tetragonal ordered Rb0.5K0.5HI2 (I422) was studied in HSE06, where its calculated smallest valence-to-conduction band gap at the same k-point equals 4.697 eV.
tetragonal Mg2LiAlSe4 (I-42m) was studied in WC, where its calculated smallest valence-to-conduction band gap at the same k-point equals 2.725 eV.
MgGeZnSe3 (P3m1) (on the lattice of MgSnZnSe3) was studied in sX-LDA, where its calculated smallest valence-to-conduction band gap at the same k-point equals 1.446 eV.
rhombohedral Bi2SbGaS6 (R3m) (under an applied pressure of 6 GPa) was studied in r2SCAN+D3(BJ), where its calculated smallest valence-to-conduction band gap at the same k-point equals 0.581 eV.
In2CS (P-4m2) was studied in HISS, where its calculated smallest valence-to-conduction band gap at the same k-point equals 1.615 eV and its directionally averaged hole effective mass (harmonic mean) equals 0.287 m_0.
Within DD-PBE0, CaCN2 (P63/mmc) is found to have a calculated smallest valence-to-conduction band gap at the same k-point of 5.872 eV.
tetragonal Na2ZnSiSe4 (I-4) was studied in CAM-B3LYP, where its calculated smallest valence-to-conduction band gap at the same k-point equals 5.896 eV.
Within HSE06, orthorhombic BaAg2GeSe2Te2 (Fmm2) is found to have a calculated smallest valence-to-conduction band gap at the same k-point of 0.951 eV.
monoclinic C6Cl4S4 (P21/c) (+2.4% strain along the [001] axis, no transverse cell relaxation) was studied in HSE06+D3(BJ), where its calculated smallest valence-to-conduction band gap at the same k-point equals 2.032 eV, its directionally averaged hole effective mass (harmonic mean) equals 2.657 m_0, its E(ε) − E(0) equals 0.304 meV atom⁻¹ and its longitudinal stress in uniaxial tension (+) or compression (−) equals 0.236 GPa.
orthorhombic SO2 (Aea2) (under an applied pressure of 0.5 GPa) was studied in evGW@r2SCAN, where its calculated smallest valence-to-conduction band gap at the same k-point equals 8.610 eV.
rhombohedral Mg3CrO6 (R3) (lattice fixed to that of Mg3MoO6) was studied in B1WC, where its calculated smallest valence-to-conduction band gap at the same k-point equals 2.254 eV.
orthorhombic SbNO (I212121) (-4.5% strain along the [001] axis, no transverse cell relaxation) was studied in r2SCAN, where its calculated smallest valence-to-conduction band gap at the same k-point equals 1.831 eV.
triclinic C6H22F4N2Sn (P-1) was studied in DSH, where its calculated smallest valence-to-conduction band gap at the same k-point equals 9.256 eV.
tetradymite-type Bi2Se2Te (biaxially strained by +4.5% in the (11-20) plane, cell otherwise fixed) was studied in mTASK, where its calculated smallest valence-to-conduction band gap at the same k-point equals 1.799 eV. As measured, unstrained Bi2Se2Te (alloy, R-3m) has a band gap of 0.25 eV (ARPES at 10-80 K).
Within HSE06, Ba2SrWO6 (C2/m) (+1.5% biaxial strain in the (010) plane) is found to have a calculated smallest valence-to-conduction band gap at the same k-point of 4.427 eV, an E(ε) − E(0) of 3.849 meV atom⁻¹ and a mean in-plane normal stress in the tension-positive convention of 2.735 GPa.
Within r2SCAN+D3(BJ), monoclinic CH4As2Te (P21/c) is found to have a calculated smallest valence-to-conduction band gap at the same k-point of 1.501 eV.
monoclinic La2Ti2SiO9 (C2/m) was studied in GW (G₀W₀@r2SCAN), where its calculated smallest valence-to-conduction band gap at the same k-point equals 4.752 eV.
Within HSE06, BeO (P42/mnm) (-3% uniaxial strain along [100], other dimensions held) is found to have a calculated smallest valence-to-conduction band gap at the same k-point of 9.446 eV, a directionally averaged hole effective mass (harmonic mean) of 2.244 m_0, an E(ε) − E(0) of 7.482 meV atom⁻¹ and a longitudinal stress in uniaxial tension (+) or compression (−) of -10.82 GPa. Measurements on unstrained BeO (wurtzite, P63mc) find a band gap of 10.59 eV.
stannite-type CuMn2InSe4 (I-42m) ([110] axis strained uniaxially by -1%) was studied in LC-ωPBE, where its calculated smallest valence-to-conduction band gap at the same k-point equals 6.432 eV and its largest on-site spin moment equals 4.530 Bohr magnetons.
LuCuO2 (P63/mmc) was studied in HSE06, where its calculated smallest valence-to-conduction band gap at the same k-point equals 4.150 eV.
HgN6 (P21/c) was studied in PBEsol+D3(BJ), where its calculated smallest valence-to-conduction band gap at the same k-point equals 2.522 eV.
triclinic C4H20Cl6Ir2O6 (P-1) (under an applied pressure of 2 GPa) was studied in HSE06+D3, where its calculated smallest valence-to-conduction band gap at the same k-point equals 3.827 eV.
Within PBEsol, Y3ScO6 (R3) (-0.8% uniaxial strain along [0001]) is found to have a calculated smallest valence-to-conduction band gap at the same k-point of 4.546 eV.
triclinic Li2ZnBr2I2 (P1) (+2% strain along the [010] axis, no transverse cell relaxation) was studied in HSE06, where its calculated smallest valence-to-conduction band gap at the same k-point equals 4.542 eV, its E(ε) − E(0) equals 0.724 meV atom⁻¹ and its longitudinal stress in uniaxial tension (+) or compression (−) equals 0.357 GPa.
Within GLLB-SC, tetragonal LiIn5S4Se4 (P-42m) ([110] axis strained uniaxially by -1%) is found to have a calculated smallest valence-to-conduction band gap at the same k-point of 2.354 eV.
Within HSE06, Ga6As3P2Sb (Cm) (+2% uniaxial strain along [001]) is found to have a calculated smallest valence-to-conduction band gap at the same k-point of 0.933 eV and a median ħω of optical transitions of 3.893 eV.
Within LDA, monoclinic ordered In0.375Ga0.5Al0.125P (Pm) (under +6.75% shear between [100] and [010]) is found to have a calculated smallest valence-to-conduction band gap at the same k-point of 0.816 eV.
Within r2SCAN50, SrNa2S2 (P-3m1) is found to have a calculated smallest valence-to-conduction band gap at the same k-point of 6.448 eV.
YGaO3 (P4mm) (on the lattice of BiGaO3) was studied in TASK, where its calculated smallest valence-to-conduction band gap at the same k-point equals 5.204 eV.
Within DD-r2SCANH, rhombohedral C5N4 (R3c) (under an applied pressure of 3 GPa) is found to have a calculated smallest valence-to-conduction band gap at the same k-point of 8.979 eV.
Within optB88-vdW, monoclinic BaN6 (P21/m) is found to have a calculated smallest valence-to-conduction band gap at the same k-point of 3.850 eV.
Within PBEsol, YAgSe2 (C2/m) (+3% biaxial strain in the (100) plane) is found to have a calculated smallest valence-to-conduction band gap at the same k-point of 1.674 eV.